Simulation summary

At the GGA-PBEsol level, CaAuInGa(010) surface in Cmc2_1, No. 36 (10.5 Å film) shows a workfunction of 3.26 eV. According to vdW-DF3-opt2, PtAuAg2 in C2/m, No. 12 has a DOS within ~0.2 eV of EF of 0.385 states/eV per atom and a mean magnitude of the group velocity on the Fermi surface of 7.949 10⁵ m/s. According to HSE, NaAgF2(100) surface in C2/m, No. 12 (13.6 Å film) has a mean distance to the closest neighbouring atom of 2.100 Å, a slab thickness between the outermost nuclei of 12.10 Å and a separation of the closest pair of atoms of 2.039 Å. At the GGA-PBEsol level, the (110) surface of YAgS2 in C2/m (11.5 Å film) shows a valence band maximum below the vacuum level of 5.44 eV. According to GGA-PBEsol, substitutional Ge on the Al site (10-fold site) in PdAl2 in Pnma, No. 62 (1 in 16) has a substitution energy of 0.72 eV. At the MACE-MPA-0 (machine-learned potential) level, CsErS2 in R-3m shows an average volume per atom of 28.9 Å3/atom. At the GGA-PBEsol level, substitutional Cd on the Ti site in Cr3Si-type Ti3Pt (1 in 24) shows a substitution energy of 1.02 eV. According to SCAN+rVV10, NaMn3O6(100) surface in C2/m, No. 12 (9.4 Å film) has a largest atomic spin magnetic moment of 3.604 μ_B. According to HSE, BaIr8P4(110) surface in I4/m, No. 87 (7.3 Å film) has a calculated Eg of 0.00 eV. At the TPSS level, SnGeO4(100) surface in Pmmm, No. 47 (7.6 Å film) shows a valence band maximum below the vacuum level of 6.45 eV. At the r²SCAN level, Ag4Al7(001) surface in C2/m, No. 12 (6.6 Å film) shows a workfunction of 4.15 eV. At the HSE level, substitutional Br on the I site (site 2 of 2) in GaI2 in C2, No. 5 (1 in 16) shows a mean nearest-neighbor distance dNN of the dopant site of 2.353 Å and a relative change in volume per atom of -1.293 %. At the GGA-PBEsol level, neutral B at an interstitial site in Zr4NbCN4 in R-3m, No. 166 (30-atom cell, from the pure elements) (remark: doubtful: it relaxed to a cell whose proportions differ from the given one's by over 8%) shows a ΔEf of 3.91 eV. At the r²SCAN+D3(BJ)-ATM level, Sn2Se3Te in Pmn21 (remark: doubtful: the gap is so narrow that the bands may be crossed or inverted) shows a calculated Eg of 0.08 eV. At the HISS level, an ultrathin sheet of Sr2CaI6 in C2/m, No. 12 (1 layer) shows an electron affinity of 2.29 eV. At the DFT-LDA level, Fe4Co8In3Ga in Pm-3m, No. 221 shows a DOS within ~0.4 eV of EF of 0.839 states/eV per atom, a spin polarization near the Fermi level of -42.76 % and a largest atomic spin magnetic moment of 2.814 μ_B. According to r²SCAN+D3(BJ), an ultrathin sheet of BiSbSe2Te in R3m, No. 160 (2 layers) has a calculated Eg of 0.92 eV. In experiments on bulk BiSbSe2Te (tetradymite solid solution, R-3m), the band gap is 0.3 eV (77 K, scanning tunneling spectroscopy). At the PBEsol+DMFT level, Sr2Ti2As2OF2 in I4/mmm shows a largest persistent d-electron local moment in the paramagnet of 0.297 μ_B, a max. d-shell μ_inst of 1.485 μ_B and a mass enhancement m*/m of 1.424. At the WC level, Nb3Ga2C(001) surface in P4_132, No. 213 (3.5 Å film) (remark: doubtful: it includes the strain energy of another functional's geometry) shows a surface energy of 2.63 J/m2. At the GGA-PBEsol level, Pt4Cd3Al in Fmmm shows an average volume per atom of 16.1 Å3/atom. According to HSE, Rb2PdH4(100) surface in P4_2/mnm, No. 136 (11.6 Å film) has an electron affinity of 1.11 eV. According to vdW-DF3-opt1, MgZr(101) surface in P4/nmm, No. 129 (8.7 Å film) has a DOS within ~0.2 eV of EF of 1.073 states/eV per atom. At the HSE level, Ti8In(100) surface in I4/mmm, No. 139 (8.9 Å film) (remark: doubtful: it includes the strain energy of another functional's geometry) shows a surface energy of 2.33 J/m2. At the HSE level, the (0001) surface of Ca3WN3 in P63/m (12.5 Å film) (remark: doubtful: it includes the strain energy of another functional's geometry) shows a surface energy of 0.54 J/m2.